First-principles data

At the GGA-PBEsol level, an atomically thin sheet of SnAsSe3 shows a unit cell dimension a of 6.859 Å and a thickness between the outermost atoms of 3.537 Å. At the r²SCAN level, a Cd-on-Ga substitution in GaCu2Sr (R-3m) (12.5% Cd) shows a unit cell dimension a of 4.275 Å, a c-axis lattice parameter of 15.96 Å, an average bond length at the dopant site (6 nearest neighbors) of 2.579 Å and a volumetric strain based on volume per atom of 1.337 %. At the GGA-PBEsol level, a (10-10)-oriented surface of WTiGe (P-62m) (18.2 Å film) shows a mean nearest-neighbour distance of 2.555 Å, a slab thickness between the outermost nuclei of 16.45 Å and a minimum distance between any two atoms of 2.459 Å. According to HSE06@PBE, a Se-on-Te substitution (site 1 of 3) in a sheet of BiSb3S3Te3 (1 in 6) (remark: doubtful) has an electron affinity χ of 4.00 eV. At the GGA-PBEsol level, an atomically thin sheet of ordered Sb2S1.5Te1.5 (remark: doubtful) shows an electron affinity χ of 4.96 eV. According to r²SCAN, a (11-20)-oriented surface of ordered Mg0.5Zn0.5S0.5Se0.5 (P3m1) (6.0 Å film) has a surface energy γ of 0.52 J/m2. According to r²SCAN, a neutral O vacancy (site 2 of 2) in ordered Sn0.5Si0.5O2 (C222_1) (24-atom cell) has a maximum displacement of a host atom from its unrelaxed position of 0.503 Å. Experimentally, Al2MgC2 (P-3m1) has a = 3.377, c = 5.817 Å (298 K, diffraction). At the GGA-PBEsol level, T2-Al2MgC2 (P-3m1) shows a unit cell dimension a of 3.375 Å and a c-axis lattice parameter of 5.772 Å. At the GGA-PBE level, a neutral Se-on-Te antisite (site 1 of 3) in ordered CdSe0.5Te0.5 (P1) (24-atom cell) shows a calculated maximum bandgap in the neighbourhood of the Fermi energy of 0.359 eV and a calculated energy of the lowest unoccupied state relative to the highest occupied state of 0.359 eV. At the GGA-PBEsol level, the (0001) surface of Mg3Sn (P63/mmc) (13.0 Å film) (remark: doubtful) shows an electronic DOS in a window of about ±0.2 eV centered on the Fermi energy of 0.411 states/eV per atom. According to GGA-PBEsol, GaCdY3S7 (P6_3) has a volumetric mass density of 4.553 g/cm³, a mean nearest-neighbour distance of 2.494 Å, a unit cell dimension a of 9.588 Å, a c-axis lattice parameter of 6.169 Å and a mean nearest-neighbour (NN) distance of gallium for a coordination number of 4 of 2.272 Å. Experiment gives GaAs (F-43m) a = 5.65 Å (unstrained) and a density of 5.32 g/cm³ (cubic, 298 K). According to GGA-PBE, zinc-blende GaAs (F-43m) has a unit cell dimension a of 5.748 Å, a volumetric mass density of 5.060 g/cm³, a mean nearest-neighbour distance of 2.489 Å and a minimum distance between any two atoms of 2.489 Å. At the rev-vdW-DF2 level, an atomically thin sheet of Cr2SbBr2I (Pmm2) (1 layer) (remark: doubtful) shows an electronic DOS in a window of about ±0.2 eV centered on the Fermi energy of 0.586 states/eV per atom. According to GGA-PBE, a (0001) thin film of Rh (about 11 Å thick, with Ru for the outermost Rh) has a work function Φ of 5.28 eV. According to EAM (force field), a (010)-oriented surface of NiPdPtFe3 (Amm2) (3.7 Å film) has a surface energy γ of 2.08 J/m2. At the SevenNet-0 (machine-learned potential) level, Rh2CdPbGe2 (Cm) shows a formation energy from the elements of -0.23 eV per atom.